First-principles data

GGA-PBEsol run on rhombohedral Co5PdNi2 [R3m] finished: mean atomic volume = 11 Å³/atom
r2SCAN meta-GGA run on tetragonal Pd9CuSn2 [P4/mmm], +1% strain applied along the [110] axis finished: electronic DOS in a window of about ±0.4 eV centered on the Fermi energy = 0.741 states/eV per atom, total energy per atom referenced to zero strain = 0.400 meV/atom, uniaxial stress σ (positive in tension) = 0.945 GPa
MS2 run on tetragonal BaLaFeNbO6 [I-4] (remark: doubtful) finished: E_f = -2.8 eV/atom
HISS run on AuTl [Pnma] (remark: doubtful: it relaxed to a cell whose proportions differ from the given one's by over 8%; without LO-TO splitting) finished: ω_max(Γ) = 122 1/cm
AM05 run on LaNiGa3 [I4mm] finished: electronic DOS in a window of about ±0.2 eV centered on the Fermi energy = 0.501 states/eV per atom
rVV10 run on triclinic C4N5S3 [P-1], external pressure of 4 GPa finished: mean atomic volume = 12 Å³/atom [lab value: C4N5S3 (P-1) at ambient pressure: volume = 14.26 Å³/atom (293 K, diffraction)]
BLYP run on tetragonal Nb2VN3 [I4/mmm] finished: theoretical band gap = 0.0 eV
HSE12 run on monoclinic C6H9N3S2 [P21], +2.4% biaxial (001) strain at constant perpendicular cell length finished: theoretical band gap = 3.3 eV
rev-vdW-DF2 run on monoclinic MnPS3 [C2/m] finished: theoretical band gap = 0.9 eV [lab value: optical gap = 3.0 eV (monoclinic)]
HSE06+BSE run on Cd2Al2SiGeO8F2 [C2] finished: n(589 nm) with excitonic effects = 1.873
DFT-LDA run on simple cubic P, external pressure of 10 GPa finished: theoretical band gap = 0.0 eV [lab value: P (black phosphorus) at ambient pressure: band gap = 0.3 eV (layered)]
DFT-LDA run on As4S3Te3, sheet, strained +1.5% along both in-plane axes (remark: doubtful) finished: IP = 5.9 eV